Simulation summary

| compound | symmetry | case | expt. | theory | remark | computed minimum direct energy gap [eV] |
|---|---|---|---|---|---|---|
| W2InAgO8 | P2/c | - | W2InAgO8 (P2/c): band gap = 3.12 eV (nanostructure, UV-vis diffuse reflectance) | LAK | - | 2.416 |
| ordered Sn0.5Ge0.5Se | Pmc21 | - | - | HSE06@PBE | - | 1.201 |
| wurtzite GaAs | - | under biaxial strain of +1% in the (10-10) plane | unstrained GaAs (F-43m): band gap = 1.4 eV (300 K) | DFT (PBEsol) | - | 0.247 |
| beta-InSe | P63/mmc | - | band gap = 1.34 eV (single crystal, 17 K, optical absorption edge) | GW (G₀W₀@PBE) | - | 0.927 |
| ordered Zn0.5Hg0.5S | R3m | - | - | DFT (PBE) | - | 0.346 |
| cubic TaPb2ScO6 | Fm-3m | - | - | SCAN | - | 2.915 |
| HfO2 | P42/mnm | using the WO2 cell parameters | unstrained HfO2 (phase not stated): smallest direct gap = 5.9 eV | HSE06 hybrid DFT | - | 3.679 |
| ordered Rb0.75Na0.25MgF3 | Im-3m | under biaxial strain of +2.25% in the (111) plane | - | HSE06@PBE | - | 8.631 |
| Se | P3121 | - | smallest direct gap = 1.95 eV (at an unstated temperature) | r2SCAN+D3(BJ) | - | 0.699 |
| GeZnSSe | P-6m2 | - | - | r2SCAN+rVV10 | - | 0.569 |
| GeSiN2O | Cm | uniaxial [100] strain of -3%, laterally clamped | - | PBE+D3 | - | 3.547 |
| AlYO3 | R32 | under biaxial strain of -2% in the (0001) plane | - | r2SCAN meta-GGA | - | 5.424 |
| ZrBaO3 | P63/mmc | - | ZrBaO3 (cubic perovskite, Pm-3m): smallest direct gap = 4.86 eV (UV-visible transmittance) | HSE06@PBE | - | 5.004 |
| ordered ZnS0.5Se0.5 | P-4m2 | - | - | PBE+D3 | doubtful | 1.683 |
| ordered NaTa0.5Nb0.5O3 | R3 | +2% biaxial strain in (0001), no Poisson relaxation | - | HSE06@PBE | - | 6.137 |
| Ti3SrBa2O9 | P4mm | - | - | DFT (PBEsol) | - | 2.339 |
| Au2O3 | Fdd2 | - | - | PBE0@PBE | - | 3.506 |
| GaBAs2 | P-4m2 | - | - | HSE06@PBE | - | 1.317 |
| MgScGaO4 | R3m | - | - | r2SCAN0 | - | 5.842 |
| Ca4RbAsO3 | P-6m2 | - | - | PBE0@PBE | - | 3.137 |
| ordered CaHf0.5Zr0.5O3 | Fm-3m | - | - | revPBE | - | 3.585 |
| Rb2K3Cl5 | C2/m | +2% biaxial strain in the (001) plane | - | PBE+rVV10L | - | 5.086 |
| ordered Mg0.5Cd0.5GeO2 | Pm | - | - | HSE06@PBE | - | 3.171 |
| Pb3Hg3Zn2Se8 | Cmm2 | - | - | HSE06 hybrid DFT | - | 1.409 |
| SnSiO4 | I41md | -2.4% biaxial strain in the (001) plane | - | HSE06@PBE | - | 4.616 |
| In4GaAlP6 | Cm | +3% uniaxial strain along [100], other dimensions held | - | HSE06 hybrid DFT | - | 1.695 |
| ScAuO2 | P63/mmc | under biaxial strain of +3% in the (0001) plane | - | GW (G₀W₀@PBE) | doubtful: the step to a band edge, which was taken from another method's bands, may not hold here | 3.443 |
| CuAgBr2 | P-4m2 | - | - | HSE03 | - | 1.945 |
| Ga2AlPAs2 | I-4m2 | +3% biaxial strain in the (001) plane, other dimensions held | - | GW (G₀W₀@PBEsol) | - | 1.251 |
| Li2Si2O5 | Ccc2 | under biaxial strain of +3% in the (001) plane | - | HSE06@PBE | - | 7.042 |
| PtHfS2Se2 | Pm | uniaxially strained by -3% along [010] | - | DFT-LDA | - | 0.390 |
| ordered Sc0.5In0.5N | R-3m | uniaxially strained by -1.5% along [0001] | - | HSEsol+SOC | - | 3.452 |